Tb2CoGa8 (P4/mmm): theory against experiment

Lattice constant c. Experiment gives 11.043 Å (tetragonal Ho2CoGa8 type, powder XRD) and 11.01 Å (Ho2CoGa8 type). Calculations give 11.16 Å with PBE.

Lattice constant a. Measurements give 4.23 Å (Ho2CoGa8 type). Calculations give 4.249 Å with PBE.